{"compound": "Mo6TaTi2", "space_group": "C2/m", "method": "r2SCAN meta-GGA", "length of lattice vector a [Å]": 7.812, "b lattice parameter [Å]": 13.28, "c [Å]": 2.768, "D_calc [g/cm^3]": 9.861, "avg. NN distance rNN [Å]": 2.694, "lattice parameter β (conventional cell) [°]": 91.21}
{"compound": "2H-niobium(IV) selenide", "system": "I replacing Se, 1 in 16", "method": "r²SCAN+D3(BJ)", "length of lattice vector a [Å]": 3.474, "c [Å]": 13.05, "mean distance between the dopant and its 3 nearest neighbours [Å]": 2.856, "relative variation of the volume per atom [%]": 2.147}
{"compound": "stannite Cu2CdGeSe4", "space_group": "I-42m", "system": "Br substituting for Se, 1 in 16", "method": "r2SCAN meta-GGA", "length of lattice vector a [Å]": 5.783, "c [Å]": 11.24, "mean distance between the dopant and its 4 nearest neighbours [Å]": 2.704, "relative variation of the volume per atom [%]": 1.704}
{"compound": "ScAgZn2", "space_group": "Fm-3m", "method": "r2SCAN meta-GGA", "length of lattice vector a [Å]": 6.399}
{"compound": "CoRh", "space_group": "P4/mmm", "method": "r2SCAN meta-GGA", "length of lattice vector a [Å]": 2.679, "c [Å]": 3.552, "D_calc [g/cm^3]": 10.54, "avg. NN distance rNN [Å]": 2.597, "minimum atomic pair distance r_min [Å]": 2.597}
{"compound": "CsCl-type RhIn", "space_group": "Pm-3m", "system": "Cr substituting for Rh, 1 in 16", "method": "r2SCAN meta-GGA", "length of lattice vector a [Å]": 3.211, "mean distance between the dopant and its 8 nearest neighbours [Å]": 2.829, "relative variation of the volume per atom [%]": 0.676}
{"compound": "RaTe", "space_group": "Fm-3m", "method": "HSE06 hybrid DFT", "length of lattice vector a [Å]": 7.240, "D_calc [g/cm^3]": 6.190, "avg. NN distance rNN [Å]": 3.620, "average bond length from Ra to its 6 closest atoms [Å]": 3.620}
{"compound": "AgCo3", "space_group": "P-6m2", "method": "r2SCAN meta-GGA", "length of lattice vector a [Å]": 2.614, "c [Å]": 8.472}
{"compound": "Ca2Ni3As4", "space_group": "P4mm", "system": "P substituting for As (5-fold site), 1 in 16", "method": "r2SCAN meta-GGA", "length of lattice vector a [Å]": 4.047, "c [Å]": 9.585, "mean distance between the dopant and its 5 nearest neighbours [Å]": 2.258, "relative variation of the volume per atom [%]": -0.775}
{"compound": "U2AsN2", "space_group": "P-3m1", "method": "DFT (PBEsol)", "length of lattice vector a [Å]": 3.776, "c [Å]": 6.643, "measured": "a = 3.833, c = 6.737 Å (Ce2O2S type)"}
{"compound": "caesium silver bismuth chloride double perovskite", "space_group": "Fm-3m", "method": "r2SCAN meta-GGA", "length of lattice vector a [Å]": 10.80, "measured": "a = 10.751 Å (single crystal, 293 K, single-crystal X-ray diffraction)"}
{"compound": "FeYB", "space_group": "P4/nmm", "method": "DFT (PBEsol)", "length of lattice vector a [Å]": 3.513, "c [Å]": 7.558, "D_calc [g/cm^3]": 5.538, "avg. NN distance rNN [Å]": 2.277, "minimum atomic pair distance r_min [Å]": 2.014}
{"compound": "MoWS4", "space_group": "Cm", "method": "r²SCAN+D3(BJ)", "length of lattice vector a [Å]": 5.491, "b lattice parameter [Å]": 3.170, "c [Å]": 24.75}
{"compound": "HfTi2GeO8", "space_group": "Immm", "method": "r2SCAN meta-GGA", "length of lattice vector a [Å]": 6.030, "b lattice parameter [Å]": 6.477, "c [Å]": 6.557}
{"compound": "Al2Cr", "system": "(001)-oriented film, about 12 Å thick", "method": "DFT (PBEsol)", "length of lattice vector a [Å]": 3.825, "b lattice parameter [Å]": 3.825, "avg. NN distance rNN [Å]": 2.634, "thickness between the outermost atoms [Å]": 9.982}
{"compound": "Co21Mn2B6", "space_group": "Fm-3m", "system": "Zn replacing Co (3-fold site), 1 in 21", "method": "r2SCAN meta-GGA", "length of lattice vector a [Å]": 10.46, "mean distance between the dopant and its 3 nearest neighbours [Å]": 2.200, "relative variation of the volume per atom [%]": 1.337}
{"compound": "platinum monosilicide", "system": "(100)-oriented film, about 8 Å thick", "method": "DFT (PBEsol)", "length of lattice vector a [Å]": 3.608, "b lattice parameter [Å]": 5.913, "avg. NN distance rNN [Å]": 2.385, "thickness between the outermost atoms [Å]": 7.316}
{"compound": "Ca2FeN2", "space_group": "C2/m", "system": "C substituting for N (next to 2 Fe), 1 in 12", "method": "r2SCAN meta-GGA", "remark": "not the ground state", "length of lattice vector a [Å]": 10.83, "b lattice parameter [Å]": 4.960, "c [Å]": 6.718, "mean distance between the dopant and its 2 nearest neighbours [Å]": 1.864, "relative variation of the volume per atom [%]": 1.314}
{"compound": "Sn5Ge7", "space_group": "P3", "system": "In replacing Sn (next to 1 Ge and 3 Sn), 1 in 15", "method": "r2SCAN meta-GGA", "length of lattice vector a [Å]": 7.362, "c [Å]": 7.083, "mean distance between the dopant and its 4 nearest neighbours [Å]": 2.715, "relative variation of the volume per atom [%]": -0.204}
{"compound": "calcium wolframate", "space_group": "I41/a", "system": "Sr replacing Ca, 12.5% Sr", "method": "r2SCAN meta-GGA", "length of lattice vector a [Å]": 5.283, "c [Å]": 11.43, "mean distance between the dopant and its 8 nearest neighbours [Å]": 2.543, "relative variation of the volume per atom [%]": 1.576}
{"compound": "Ga3Mn2", "space_group": "P4/m", "system": "Sn replacing Ga (next to 8 Ga and 4 Mn), 1 in 18", "method": "r2SCAN meta-GGA", "length of lattice vector a [Å]": 6.171, "c [Å]": 3.885, "mean distance between the dopant and its 12 nearest neighbours [Å]": 2.835, "relative variation of the volume per atom [%]": 3.836}
{"compound": "Ti4As3", "space_group": "I-43d", "system": "Ga substituting for As, 1 in 12", "method": "r2SCAN meta-GGA", "length of lattice vector a [Å]": 7.668, "mean distance between the dopant and its 8 nearest neighbours [Å]": 2.679, "relative variation of the volume per atom [%]": -0.008}
{"compound": "wurtzite-stannite CZGeS", "system": "Pt replacing Cu, 1 in 8", "method": "r2SCAN meta-GGA", "length of lattice vector a [Å]": 7.381, "b lattice parameter [Å]": 6.549, "c [Å]": 6.199, "mean distance between the dopant and its 4 nearest neighbours [Å]": 2.462, "relative variation of the volume per atom [%]": 1.053}
{"compound": "Hf4AlC2Se", "space_group": "P-6m2", "system": "S substituting for Se, 1 in 4", "method": "r2SCAN meta-GGA", "length of lattice vector a [Å]": 3.343, "c [Å]": 13.30, "mean distance between the dopant and its 6 nearest neighbours [Å]": 2.700, "relative variation of the volume per atom [%]": -0.737}